Calculated properties

crystal, system, experimental value, functional, V/N [Å3/atom]
tetragonal rutile vanadium dioxide, +1.5% uniaxial strain along [110], unstrained VO2 (P42/mnm): volume 9.77 Å³/atom (diffraction), MACE-MPA-0 (machine-learned potential), 10.4